Simulation summary

Within PBEsol+D3(BJ), a freestanding sheet of CaI2 [R-3m] (4-layer slab) is found to have a calculated smallest direct gap of 4.233 eV.
Within DFT (PBEsol), a (010)-oriented surface of Cr2CoC [Pnma] (9.7-Å-thick slab) is found to have a density of states within about 0.2 eV of the Fermi level of 1.040 states/eV per atom, a spin polarisation near the Fermi level of 18.69 % and a largest spin moment on one atom of 1.577 μB.
A (010)-oriented surface of CdGePAs [Cc] (16.5-Å-thick slab) was studied in N12, where its electron affinity equals 4.05 eV.
Within vdW-DF-C09, the (100) surface of CoAg3Cu2 [C2/m] (12.3 Å film) is found to have a magnetic moment of 0.24 μB/atom.
The (11-20) surface of GaSb [R-3m] (8.7 Å film) was studied in HSE06 hybrid DFT, where its calculated band gap equals 0.82 eV. When bulk GaSb (zinc blende, F-43m) is measured, the band gap is 0.72 eV (300 K, optical absorption).
BaCaSn [Pnma] was studied in DFT (PBEsol), where its formation energy equals -0.72 eV/atom.
Neutral antisite In on the Al sublattice (3-fold site) in In4Al2N5As [Cm] (supercell of 36 atoms) was studied in HSE06 hybrid DFT, where its density of states within about 0.4 eV of the Fermi level equals 0.052 states/eV per atom.
CaTlBr3 [P2_1/m] was studied in HSE06 hybrid DFT, where its calculated band gap equals 4.48 eV.
Within r2SCAN meta-GGA, a (010)-oriented surface of Hf3PTe3 [P2_1/m] (5.7-Å-thick slab) is found to have a surface energy of 1.00 J/m2.
Au7Cu2 [P-31m] was studied in r2SCAN meta-GGA, where its lattice constant a equals 4.993 Å and its lattice constant c equals 6.829 Å.
Within HSE06 hybrid DFT, a (010)-oriented surface of AgMnBr3 [C2/m] (12.2-Å-thick slab) is found to have an ionization potential of 7.48 eV.
A (100)-oriented surface of FrLiZnPo2 [I-4m2] (4.6-Å-thick slab) was studied in r2SCAN meta-GGA, where its electron affinity equals 2.98 eV.